beta-GaSe, +0.75% uniaxial strain along [1-100]
functional: HSE06+D3
average volume per atom: 25.2 Å3/atom
experiment: unstrained GaSe (P63/mmc): volume = 24.24 Å³/atom (diffraction)

In$_3$PAsBi (space group Imm2)
functional: r²SCAN50
calculated lowest direct band-gap energy E$_{dir}$: 1.625 eV